Computed values

DFT (PBE) run on cubic MgTlH3 [Pm-3m], +2% biaxial strain in the (110) plane finished: cell volume per atom = 13.6 Å3/atom
DFT (PBEsol) run on tetragonal Sr2HfSnO6 [I4/m] finished: ρ_calc = 7.051 g cm⁻³, average distance from each atom to its closest neighbor = 2.164 Å, lattice constant a = 5.703 Å, unit-cell parameter c = 8.233 Å, ⟨dNN⟩ (Hf site, 6-fold coordination) = 2.067 Å
revPBE run on monoclinic NbWGe2Si2 [Cm], +2% biaxial strain in the (001) plane, other dimensions held finished: DOS near EF (about ±0.2 eV) = 0.275 states/eV per atom
WC run on rhombohedral MnFeTi2O6 [R3] finished: magnetization M = 0.10 Bohr magnetons per atom
DFT (PBE) run on monoclinic ordered Ta0.5Nb0.5N [Pm] finished: E_f = -1.17 eV/atom
LAK run on LiMnPO4 [I-4] finished: largest local spin magnetic moment μ_spin = 4.505 Bohr magnetons; vs observed: LiMnPO4 (olivine, Pnma): ordered moment 5.2 μB (for Mn, neutron diffraction)
GFN1-xTB (tight binding) run on hexagonal ordered W0.25Mo0.75S2 [P-6m2], +0.75% uniaxial strain along [11-20] finished: electron band mass = 0.87 m_e
rev-vdW-DF2 run on Al4C2Ge [R3m] finished: lattice constant a = 3.224 Å, unit-cell parameter c = 33.93 Å, ρ_calc = 3.337 g cm⁻³, average distance from each atom to its closest neighbor = 2.137 Å
optB88-vdW run on titanium dioxide-II, +1.6% uniaxial strain along [001], other dimensions held finished: theoretical direct gap Eg,dir = 2.523 eV; vs observed: unstrained TiO2 (anatase, I41/amd): smallest direct gap 3.5 eV
r²SCAN+D3(BJ) run on orthorhombic TiV2NbO8 [Cmmm] (remark: doubtful: it includes the strain energy of another functional's geometry) finished: E_f = -2.88 eV/atom
GFN1-xTB (tight binding) run on trigonal SiC (silicon carbide) [P3m1], at 0.5 GPa (remark: doubtful: it relaxed to a cell whose proportions differ from the given one's by over 8%) finished: DOS near EF (about ±0.2 eV) = 0.204 states/eV per atom
PET-OMAD-S (machine-learned potential) run on zinc-blende gallium antimonide, +3% uniaxial strain along [111] finished: cell volume per atom = 29.0 Å3/atom
DFT (PBE) run on rhombohedral potassium niobate [R3m] (remark: doubtful) finished: directionally averaged hole effective mass (harmonic mean) = 1.697 m_e
DFT (PBE) run on trigonal Ga2AlSbAs2 [P3m1] (remark: without LO-TO splitting) finished: maximum zone-center phonon frequency (no LO-TO splitting) = 354 1/cm
DFT (PBEsol) run on PtPdNi2 [C2/m], +1% uniaxial strain along [100] finished: maximum first-shell bond length around palladium = 2.662 Å, avg. transverse strain εT = -0.276 %
DFT (PBE) run on WC-type tungsten mononitride, +3.6% uniaxial strain along [1-100], other dimensions held (remark: without LO-TO splitting) finished: maximum zone-center phonon frequency (no LO-TO splitting) = 435 1/cm
PBE+D3(BJ) run on orthorhombic NbW2MoS8 [Pmm2] finished: DOS near EF (about ±0.4 eV) = 0.228 states/eV per atom, G_Hill = 42.78 GPa, E_VRH = 104.5 GPa, Poisson's ratio (Voigt–Reuss–Hill average) = 0.222
PBE0@PBE run on trigonal SnO2 (tin dioxide) [P3221] finished: theoretical electronic band gap = 4.01 eV; vs observed: SnO2 (tetragonal, P42/mnm): band gap 3.6 eV
PBE+D3(BJ) run on cubic CaCl2 (calcium chloride) [Fm-3m] finished: cell volume per atom = 24.6 Å3/atom; vs observed: CaCl2 (Pnnm): volume 28.09 Å³/atom (diffraction)
DFT (PBEsol) run on trigonal CaMg2Bi2 [P-3m1], +0.5% biaxial strain in the (0001) plane (remark: without LO-TO splitting) finished: maximum zone-center phonon frequency (no LO-TO splitting) = 232 1/cm
DFT (PBE) run on monoclinic Li7VAs4 [C2/c] (remark: doubtful: it includes the strain energy of another functional's geometry) finished: E_f = -0.66 eV/atom
MACE-MPA-0 (machine-learned potential) run on trigonal InGa3Al2N6 [P3m1] (remark: without LO-TO splitting) finished: maximum zone-center phonon frequency (no LO-TO splitting) = 766 1/cm
DFT (PBEsol) run on orthorhombic GePb2O6 [C222] (remark: doubtful: it includes the strain energy of another functional's geometry) finished: E_f = -0.81 eV/atom
rev-vdW-DF2 run on monoclinic FePS3 (iron phosphorus trisulfide) [C2/m] (remark: not the ground state) finished: E_f = -0.32 eV/atom
DFT (PBE) run on delta′-dititanium nitride, -0.75% biaxial strain in the (001) plane finished: lattice constant a = 4.117 Å, unit-cell parameter c = 8.914 Å, ρ_calc = 4.824 g cm⁻³, average distance from each atom to its closest neighbor = 2.058 Å, smallest first-neighbour distance of titanium = 2.058 Å, maximum first-shell bond length around titanium = 2.066 Å; vs observed: unstrained Ti2N (P42/mnm): density 4.91 g/cm³ (X-ray density); unstrained Ti2N (delta', ThSi2 type, I41/amd): a = 4.198, c = 8.591 Å (298 K, composition about 38 at.% N)
DFT (PBE) run on beta-manganese pyrovanadate [C2/m], +1.2% uniaxial strain along [010] finished: largest local spin magnetic moment μ_spin = 4.131 Bohr magnetons, E_strained − E_unstrained = 0.425 meV per atom, σ_uniaxial (tensile > 0) = 0.949 GPa; vs observed: unstrained Mn2V2O7 (alpha, triclinic, P-1): ordered moment 5.19 μB (single crystal, for Mn, 4 K, single-crystal neutron diffraction refinement)
GLLB-SC run on SiS2 [P6222] finished: electron band mass = 0.35 m_e
PET-OMAD-S (machine-learned potential) run on monoclinic TiSiC2 [Pm], Pm order with 67% unlike pairs finished: cell volume per atom = 11.6 Å3/atom
MACE-MPA-0 (machine-learned potential) run on cubic Pb2YNbO6 [Fm-3m] finished: cell volume per atom = 15.2 Å3/atom
r2SCAN meta-GGA run on cubic CoAl (cobalt aluminide) [Pm-3m], on the lattice of IrAl finished: C12 = 31.51 GPa, C44 = 90.72 GPa, largest local spin magnetic moment μ_spin = 0.631 Bohr magnetons, Poisson's ratio (Voigt–Reuss–Hill average) = 0.089, speed of sound (longitudinal, polycrystalline) = 4.920 km/s, isotropic aggregate VS = 3.304 km/s
DFT-LDA run on hexagonal MgAgP [P-62m] finished: C44 = 17.45 GPa
DFT (PBE) run on Fe2OS [R-3m], on the lattice of Co2OS (remark: doubtful) finished: DOS near EF (about ±0.2 eV) = 0.507 states/eV per atom